Computed values

1. Cu<sub>3</sub>SrO<sub>4</sub> (P4/mmm, #123): DFT-r2SCAN a 5.471 angstrom, c lattice constant 3.560 angstrom, density 5.333 g/cm³, mean nearest-neighbour distance 2.015 angstrom; vs measured: Cu3SrO4 (P4/mmm): a = 5.42 Å (film, 30 nm, electron diffraction)
2. alpha′-InAg<sub>3</sub> (Pm-3m, #221), +3.6% uniaxial deformation along [111]: DFT-r2SCAN a 4.213 angstrom, density 9.750 g/cm³, mean nearest-neighbour distance 2.933 angstrom, shortest bond length from Ag to its first coordination sphere 2.933 angstrom, longest Ag–X distance (X = first-shell neighbor) 3.024 angstrom, average Poisson strain -0.927 %; vs measured: unstrained InAg3 (Pm-3m): a = 4.144 Å (diffraction)
3. AuNaCaGeS<sub>4</sub> (C2, #5): DFT-HSE06 a 9.370 angstrom, lattice parameter b 7.083 angstrom, c lattice constant 6.978 angstrom, density 4.011 g/cm³, mean nearest-neighbour distance 2.377 angstrom, lattice angle β of the conventional cell 124.5 deg
4. Sc5Ge3 (P63/mcm): DFT-r2SCAN a 7.936 angstrom, c lattice constant 5.902 angstrom, density 4.567 g/cm³, mean nearest-neighbour distance 2.757 angstrom, shortest bond length from Ge to its first coordination sphere 2.724 angstrom, longest Ge–X distance (X = first-shell neighbor) 3.405 angstrom; vs measured: a = 7.94, c = 5.88 Å (hexagonal)
5. Nb2Si3C5 (I-4m2): DFT-r2SCAN a 3.196 angstrom, c lattice constant 23.25 angstrom, density 4.619 g/cm³, mean nearest-neighbour distance 1.950 angstrom, shortest bond length from C to its first coordination sphere 1.902 angstrom, longest C–X distance (X = first-shell neighbor) 2.098 angstrom
6. Zr5C4O (Immm): DFT-r2SCAN a 3.320 angstrom, lattice parameter b 4.673 angstrom, c lattice constant 16.65 angstrom, density 6.688 g/cm³, mean nearest-neighbour distance 2.293 angstrom
7. Ni<sub>7</sub>Mo (P-6m2, #187): DFT-r2SCAN a 5.001 angstrom, c lattice constant 4.065 angstrom, density 9.558 g/cm³, mean nearest-neighbour distance 2.478 angstrom, shortest bond length from Mo to its first coordination sphere 2.500 angstrom, longest Mo–X distance (X = first-shell neighbor) 2.507 angstrom
8. ordered Hf<sub>0.8</sub>Zr<sub>0.2</sub>Se<sub>1.6</sub>Te<sub>0.4</sub> (P3m1, #156), under an applied pressure of 8 GPa: r2SCAN+rVV10 a 3.659 angstrom, c lattice constant 29.26 angstrom, density 8.280 g/cm³, mean nearest-neighbour distance 2.649 angstrom, shortest bond length from Hf to its first coordination sphere 2.603 angstrom, longest Hf–X distance (X = first-shell neighbor) 2.823 angstrom
9. Co<sub>6</sub>Nb<sub>4</sub>Ta<sub>3</sub> (R-3m, #166): DFT-r2SCAN a 4.955 angstrom, c lattice constant 25.80 angstrom, density 11.51 g/cm³, mean nearest-neighbour distance 2.526 angstrom
10. CuAg<sub>3</sub>S<sub>2</sub> (I4<sub>1</sub>/a, #88), +0.8% biaxial strain parallel to (001): DFT-r2SCAN a 9.276 angstrom, c lattice constant 10.81 angstrom, density 6.443 g/cm³, mean nearest-neighbour distance 2.333 angstrom, shortest bond length from Ag to its first coordination sphere 2.425 angstrom, longest Ag–X distance (X = first-shell neighbor) 2.858 angstrom; vs measured: unstrained CuAg3S2 (jalpaite, I41/amd): density = 6.827 g/cm³ (X-ray density from cell)
11. famatinite-type In<sub>0.75</sub>Ga<sub>0.25</sub>As, +3% uniaxial deformation along [001]: DFT-r2SCAN a 5.941 angstrom, c lattice constant 12.34 angstrom, density 5.444 g/cm³, mean nearest-neighbour distance 2.545 angstrom, shortest bond length from Ga to its first coordination sphere 2.482 angstrom, longest Ga–X distance (X = first-shell neighbor) 2.482 angstrom
12. InYN<sub>2</sub> (C2/m, #12): DFT-r2SCAN a 5.774 angstrom, lattice parameter b 10.28 angstrom, c lattice constant 5.826 angstrom, density 7.023 g/cm³, mean nearest-neighbour distance 2.333 angstrom, lattice angle β of the conventional cell 108.1 deg